First-principles data

In the lab, ZnS (P63mc) shows a band gap of 3.91 eV (2H, 2 K, gap at Gamma). When 2H-ZnS is calculated with GW (G0W0 from PBE), the calculated band gap is 3.45 eV. When CrKS2 (space group No. 166) is calculated with PBEsol, the enthalpy of formation is -0.96 eV atom⁻¹. Experiment gives unstrained Si3N4 (P31c) a volume of 10.49 Å³/atom (diffraction). When alpha-Si3N4 (space group P31c) (-1.5% biaxial strain in the (0001) plane) is calculated with MACE-MPA-0 (machine-learned potential), the atomic volume is 10.4 Å³ per atom. As measured, unstrained SiO2 (P3121) has a volume of 12.58 Å³/atom (diffraction). When α-quartz SiO2 (space group P3221) (+1% uniaxial strain along [1-100]) is calculated with rigid-ion Morse (force field), the atomic volume is 12.8 Å³ per atom. When WTi3Si2Ta2 (space group No. 6) is calculated with PBEsol, the calculated band gap is 0.00 eV. We ran PBE on ordered Sn0.1Si0.4Ge0.5 (space group No. 160) (-1% biaxial strain in the (0001) plane) (remark: doubtful) and found that its density of states within about 0.2 eV of the Fermi energy is 0.074 states/eV per atom. When Zn3S2Se (space group P3m1) is calculated with PBE, the lattice constant a is 3.919 Å, the c-axis lattice parameter is 9.607 Å, the D_calc is 4.409 g/cm3, the mean distance to the closest neighbouring atom is 2.375 Å, the shortest bond length from Se to its first coordination sphere is 2.440 Å and the maximum first-shell bond length around selenium is 2.481 Å. In the lab, LiPt (P-6m2) shows a volume of 13.62 Å³/atom (diffraction). When LiPt (space group P-6m2) is calculated with PBEsol, the atomic volume is 13.6 Å³ per atom. We ran PBE0@PBE on HCdOCl (space group No. 186) (+2.4% uniaxial strain along [11-20], other dimensions held) and found that its calculated lowest direct band-gap energy E_dir is 4.560 eV. We ran HSE06@PBE on Zn3CdS2Se2 (space group No. 156) (-3.6% biaxial strain in the (0001) plane) and found that its calculated band gap is 1.39 eV. When gamma-Ge3N4 (+1.5% biaxial strain in the (001) plane) is calculated with PBE+D3(BJ), the total energy per atom referenced to zero strain is 5.271 meV/atom and the half-trace of the in-plane stress tensor (compression negative) is 5.480 GPa. Experiment gives unstrained Cu3SbSe4 (I-42m) a volume of 22.59 Å³/atom (diffraction). We ran PBEsol on famatinite-type Cu3SbSe4 (+2% biaxial strain in the (001) plane) and found that its atomic volume is 22.5 Å³ per atom. When Hf2GeO6 (space group No. 164) is calculated with r2SCAN (remark: doubtful: it includes the strain energy of another functional's geometry), the enthalpy of formation is -2.90 eV atom⁻¹. We ran r2SCAN on Ti2SrBaO6 (space group No. 8) and found that its atomic volume is 12.5 Å³ per atom. In the lab, unstrained TiO2 (anatase, I41/amd) shows a smallest direct gap of 3.5 eV. When TiO2-II (space group Pbcn) (-0.5% uniaxial strain along [001]) is calculated with r²SCAN0, the calculated lowest direct band-gap energy E_dir is 5.349 eV. We ran PET-OMat-S (machine-learned potential) on MgCoO2 (space group R-3m) and found that its lowest zone-center optical phonon frequency (negative if imaginary) is 219.2 cm-1. We ran PBE on VLaLiO4 (space group No. 129) (no spin) and found that its atomic volume is 12.0 Å³ per atom. When Ni3CoN (space group R3m) is calculated with revTPSS, the net magnetization is 0.20 μ_B/atom. We ran PBE on rutile VO2 (space group No. 136) (+1.6% biaxial strain in the (100) plane) and found that its net magnetization is 0.33 μ_B/atom. When Sn2S3Se (space group P3m1) is calculated with PBE+D3(BJ), the calculated band gap is 0.60 eV. We ran r²SCAN+rVV10 on Ni5Pd2PtSi8 (space group No. 6) (-4.5% biaxial strain in the (100) plane, other dimensions held) and found that its density of states within about 0.4 eV of the Fermi energy is 0.238 states/eV per atom. We ran PBE on ordered AlP0.5As0.5 (space group No. 156) and found that its calculated band gap is 1.50 eV. When fcc Ca (-1% uniaxial strain along [001]) is calculated with r2SCAN, the density of states within about 0.2 eV of the Fermi energy is 1.195 states/eV per atom, the total energy per atom referenced to zero strain is 0.091 meV/atom and the axial stress under uniaxial loading (tensile positive) is -0.075 GPa. We ran PBEsol on PtRhO4 (space group No. 65) (-1.5% uniaxial strain along [010]) and found that its total energy per atom referenced to zero strain is 3.277 meV/atom and its axial stress under uniaxial loading (tensile positive) is -6.259 GPa. Experiment gives NbC (Fm-3m) a formation enthalpy of -140.6 kJ/mol (fcc, 298 K). When rock salt NbC (space group No. 225) is calculated with PBE, the enthalpy of formation is -0.61 eV atom⁻¹. When V2S5 (space group Cmmm) is calculated with PET-OMat-S (machine-learned potential) (remark: without LO-TO splitting), the highest phonon wavenumber at q = 0 (without LO–TO splitting) is 381 cm-1. When SnCs2ClI5 (space group No. 107) is calculated with PW91, the enthalpy of formation is -1.44 eV atom⁻¹. When unstrained Cd3Au (Cu3P type, P63cm) is measured, the density is 10.88 g/cm³ (X-ray density, X-ray diffraction). We ran PBEsol on Cd3Au (space group No. 221) (-1.6% biaxial strain in the (001) plane) and found that its D_calc is 11.69 g/cm3, its mean distance to the closest neighbouring atom is 2.956 Å, its shortest bond length from Cd to its first coordination sphere is 2.956 Å, its maximum first-shell bond length around cadmium is 3.014 Å and its strain component in the direction normal to (001) is 2.201 %. When Zn2As2O7 (space group No. 12) is calculated with HSE06, the calculated band gap is 4.04 eV. When Zn5S3SeTe (space group No. 44) is calculated with PBEsol, the calculated band gap is 1.11 eV. When MgZn2O3 (space group P3m1) is calculated with LDA+U, the atomic volume is 11.5 Å³ per atom. We ran r²SCAN+rVV10 on AgCuSn (space group P3m1) (remark: doubtful) and found that its Fermi-surface average of v_F is 10.04 10⁵ m/s.